rhombohedral Cd₂YBiO₆ (cadmium yttrium bismuth oxide) (space group #146) was studied in DFT (PBEsol) (remark: without LO-TO splitting), where its highest zone-center phonon equals 616 cm-1.
Within DFT (LDA), CrB-type scandium monosilicide (remark: without LO-TO splitting) is found to have a highest zone-center phonon of 401 cm-1.
Within DFT (PBEsol), GaAl4N5 (space group I4/m) (+1.5% uniaxial strain along [001]) (remark: without LO-TO splitting) is found to have a highest zone-center phonon of 692 cm-1.
cubic Ag₃SbO₄ (space group #218) (+2% axial strain along [110] at fixed cross-section) was studied in hybrid DFT (HSE06) (remark: without LO-TO splitting), where its highest zone-center phonon equals 718 cm-1.
Within rVV10, rhombohedral LaAuSTe (space group #166) (remark: without LO-TO splitting) is found to have a highest zone-center phonon of 240 cm-1.
triclinic Lu₅ScWO₁₂ (lutetium scandium tungsten oxide) (space group #1) (constrained to the YLu₅WO₁₂ lattice) was studied in DFT (PBEsol) (remark: without LO-TO splitting), where its highest zone-center phonon equals 778 cm-1.
Within rVV10, 2H-tantalum diselenide (space group #194) (under uniaxial strain of +1.6% in the [1-100] direction) (remark: without LO-TO splitting) is found to have a highest zone-center phonon of 246 cm-1.
VGeBi (space group I4mm) was studied in DFT (PBEsol) (remark: without LO-TO splitting), where its highest zone-center phonon equals 246 cm-1.
hexagonal molybdenum phosphide (space group #194) was studied in DFT (r2SCAN) (remark: without LO-TO splitting), where its highest zone-center phonon equals 458 cm-1. Measurements on MoP (P-6m2) find a highest zone-centre phonon of 409 cm⁻¹ (single crystal, Raman at room temperature).
cubic LiAgO (lithium silver oxide) (space group #216) was studied in SOGGA (remark: without LO-TO splitting), where its highest zone-center phonon equals 268 cm-1.
Hf3RuCN3 (space group Pm-3m) (on the lattice of Hf3ZrCN3) was studied in DFT (PBEsol) (remark: without LO-TO splitting), where its highest zone-center phonon equals 578 cm-1.
beta-vanadium(V) oxide (space group #11) (biaxial ε∥ = -1.2%, (001) plane) was studied in rVV10 (remark: without LO-TO splitting), where its highest zone-center phonon equals 1048 cm-1. Measurements on unstrained V2O5 (P21/m) find a highest zone-centre phonon of 1017 cm⁻¹ (powder, Raman spectroscopy).
Within DFT (PBEsol), monoclinic Be₂Si₂PAs₃ (space group #5) (remark: without LO-TO splitting) is found to have a highest zone-center phonon of 575 cm-1.
Within DFT (PBEsol), Cu2ZnSiS2Te2 (space group C2) (+1.5% biaxial strain in the (001) plane) (remark: without LO-TO splitting) is found to have a highest zone-center phonon of 440 cm-1.
Within DFT (r2SCAN), monoclinic ordered Cd₀.₄Zn₀.₆O (space group #8) (under uniaxial strain of -2.4% in the [100] direction) (remark: without LO-TO splitting) is found to have a highest zone-center phonon of 560 cm-1.
tetragonal intermetallic Pt₂CuZn₅ (space group #139) was studied in MACE-MPA-0 (machine-learned potential) (remark: without LO-TO splitting), where its highest zone-center phonon equals 200 cm-1.